Simulation summary

[DFT (r2SCAN)] NiCuP in P4/nmm: V/N = 12.0 Å3/atom
[r2SCAN+rVV10] CsPtGa in Cmme: V/N = 41.9 Å3/atom
[DFT (r2SCAN)] Sr2YPd4Ge3 in P-4m2: V/N = 21.1 Å3/atom
[r2SCAN+rVV10] KGdHgSe3 in Cmcm: V/N = 28.3 Å3/atom
[r2SCAN+U+rVV10] Co2Br3Cl in Pmm2: V/N = 27.0 Å3/atom
[r2SCAN+rVV10] C10H6N4O4 in P21/c: V/N = 10.1 Å3/atom; vs measured: volume = 10.96 Å³/atom (295 K, diffraction)
[DFT (r2SCAN)] TiTaFe2 in P4/mmm: V/N = 13.8 Å3/atom
[r2SCAN+U] FeIrO5 in P-1: V/N = 11.3 Å3/atom
[DFT (r2SCAN)] KCoUN3 in P21/m: V/N = 16.9 Å3/atom
[r2SCAN+rVV10] KNaPu2Br8 in P2/m: V/N = 35.0 Å3/atom
[DFT (r2SCAN)] Fe4Al11 in P-1: V/N = 13.6 Å3/atom
[DFT (r2SCAN)] Ag7Ga3 in C2/m: V/N = 16.9 Å3/atom
[DFT (r2SCAN)] Ba3Pt3Ga8 in Immm: V/N = 22.7 Å3/atom
[DFT (r2SCAN)] Cr2FeCo9 in P4/mmm: V/N = 11.1 Å3/atom
[r2SCAN+rVV10] Ba3InN in C2/m: V/N = 35.2 Å3/atom
[DFT (r2SCAN)] CoMnCr4S8 in F-43m: V/N = 17.9 Å3/atom